Calculated properties

According to rev-vdW-DF2, ordered YPtAs0.5Sb0.5 in R3m, no. 160 has an E_form of -1.14 eV atom⁻¹.
According to PBEsol+U, the magnesium zinc oxide Mg5ZnO6 in C2/m, no. 12 (+3% shear strain between [001] and [010]) has a CBM effective mass of 0.33 m_0.
According to HSE03, the tin silicide SnSi5 in P31m, no. 157 has a computed minimum direct band gap of 0.879 eV.
At the GGA-PBEsol level, the scandium indium oxide ScIn3O6 in P-3m1, no. 164 shows a computed band gap Eg of 1.03 eV.
According to GGA-PBEsol, a nanosheet of rhenium molybdenum sulfide ReMoS4 has a work function of 4.50 eV.
At the GGA-PBEsol level, the magnesium zinc selenide MgZn2Se3 in P3m1, no. 156 shows an average volume per atom of 23.6 Å³ per atom.
At the GGA-PBE level, ordered In0.75Ga0.125Al0.125N in Pm, no. 6 (-1% biaxial strain in the (001) plane) (remark: doubtful: the gap is so narrow that the bands may be crossed or inverted) shows a computed band gap Eg of 0.02 eV.
At the AM05 level, theta-alumina shows a CBM effective mass of 0.39 m_0.
According to GGA-PBE, ordered InSe0.125S0.125Te0.75 in Cmm2, no. 35 (+2% uniaxial strain along [001]) has a lattice parameter a of 7.111 Å, a b-axis lattice constant of 12.02 Å, a cell length c of 12.34 Å, a ρ_calc of 5.650 g cm⁻³, a mean NN distance of 2.931 Å and a d_min(Te–first shell) of 2.850 Å.
According to GGA-PBEsol, NaSr2O6Cl in Fm-3m, no. 225 (remark: doubtful) has a reciprocal of the direction-averaged inverse hole effective mass of 1.469 m_0.
At the CHGNet 0.3.0 (machine-learned potential) level, Fe2Se3O9 in P6_3/m, no. 176 (remark: not the ground state) shows an average volume per atom of 15.5 Å³ per atom. In experiments on Fe2Se3O9 (P63/m), the volume is 14.04 Å³/atom (293 K, diffraction).
According to GGA-PBEsol, the lanthanum iron aluminum oxide La3FeAl2O9 in P4/mmm, no. 123 (+1% uniaxial strain along [001]) has an avg. transverse strain εT of -0.252 %.
According to r²SCAN, WZrSi2 in Pmc21 has an E_form of -0.35 eV atom⁻¹.
According to SCAN, TiMoN2 in P3m1 has an average DOS within approximately ±0.2 eV of the Fermi level of 0.387 states/eV per atom and a ⟨vF⟩ of 2.496 10⁵ m/s.
According to GGA-PBE, ordered CoNiSi0.75Ge0.25 in Pm, no. 6 (-2% uniaxial strain along [010]) (remark: doubtful) has an average DOS within approximately ±0.4 eV of the Fermi level of 0.757 states/eV per atom.
At the GW (G₀W₀@PBEsol) level, zinc-blende ZnSe in F-43m, no. 216 shows a computed minimum direct band gap of 2.311 eV. As measured, it has a band gap of 2.8 eV (bulk).
According to r²SCAN, MnFe3 intermetallic in C2/m, no. 12 has an E_form of 0.69 eV atom⁻¹.
According to LDA, ordered PbSn0.5Ge0.5F4 in P4mm, no. 99 (remark: doubtful: it includes the strain energy of another functional's geometry) has an E_form of -2.48 eV atom⁻¹.
According to PBE+U, Gd5Co6In11 intermetallic in Cmmm, no. 65 has an E_form of -0.27 eV atom⁻¹.
According to r²SCAN, the lead cadmium sulfide PbCdS2 in I4/mcm, no. 140 has a computed band gap Eg of 0.37 eV.
At the PET-MAD-S 1.6 (machine-learned potential) level, ordered Sn0.1Ge0.7Si0.2 in R3m, no. 160 (+2% biaxial strain in the (0001) plane) shows an E(ε) − E(0) of 7.671 meV atom⁻¹ and an avg. in-plane stress (+ = tension) of 2.540 GPa.
According to GGA-PBE, SbNbSe4 in Cmmm, no. 65 has an average volume per atom of 27.5 Å³ per atom.
According to r²SCAN, the strontium manganese gallium oxide Sr2MnGa2O6 in Cmce, no. 64 has a computed E_CBM − E_VBM over the mesh k-points only (may exceed the true Eg, taken as 0 if below 0.1 eV) of 0.89 eV.
At the revPBE+D3(BJ) level, ordered In0.4Ga0.4Al0.2As in R3m, no. 160 (R3m order with 29% unlike pairs) (remark: doubtful: it includes the strain energy of another functional's geometry) shows an energy per atom referenced to the R3m-ordered phase with 43% unlike pairs of -1.832 meV atom⁻¹.
According to MACE-MPA-0 (machine-learned potential), Fe2GeSi in P-6m2 (+1% biaxial strain in the (0001) plane) has an E(ε) − E(0) of 2.938 meV atom⁻¹ and an avg. in-plane stress (+ = tension) of 3.361 GPa.
According to MACE-MPA-0 (machine-learned potential), the silver platinum bismuth oxide AgPt2BiO4 in I4/mmm, no. 139 has an E_form of -0.53 eV atom⁻¹.
According to GGA-PBEsol, the gallium aluminum phosphide Ga2AlP3 in P3m1, no. 156 has an average volume per atom of 20.6 Å³ per atom.
According to revPBE, a nanosheet of HAlO2 (+2.4% uniaxial strain in its plane, at right angles to a shortest lattice vector) has a reciprocal of the direction-averaged inverse hole effective mass of 0.781 m_0, an E(ε) − E(0) of 3.325 meV atom⁻¹ and a uniaxial stress as force per unit width (positive for tension) of 3.166 N/m.
At the WC level, a nanosheet of ReSSe (on the lattice of WSSe) shows an average DOS within approximately ±0.2 eV of the Fermi level of 1.287 states/eV per atom and a largest local spin magnetic moment μ_spin of 0.002 μ_B.
At the GGA-PBEsol level, the chromium aluminum tin carbide Cr4AlSnC2 in P-6m2, no. 187 (-2.4% biaxial strain in the (0001) plane) shows an average volume per atom of 11.2 Å³ per atom.
At the rev-vdW-DF2 level, AgMoP2Se6 in C2, no. 5 shows a largest local spin magnetic moment μ_spin of 2.142 μ_B.
At the GGA-PBE level, CsB2C6 in Amm2, no. 38 (+1.6% uniaxial strain along [010]) (remark: doubtful) shows an E(ε) − E(0) of 2.566 meV atom⁻¹.